NaCrSSe (R3m) / CHGNet 0.3.0 (machine-learned potential) / mean atomic volume 20 Å³ per atom
rock-salt InN (Fm-3m) / PBE / mean atomic volume 13 Å³ per atom; vs observed: InN (P63mc): volume = 15.39 Å³/atom (diffraction)
LiNa$_{2}$Te$_{3}$ (Cmcm, no. 63) / PBEsol / mean atomic volume 29 Å³ per atom
ordered Cd$_{0.5}$Hg$_{1.5}$PbS$_{1.5}$Se$_{1.5}$ (P31m, no. 157) / LDA / mean atomic volume 29 Å³ per atom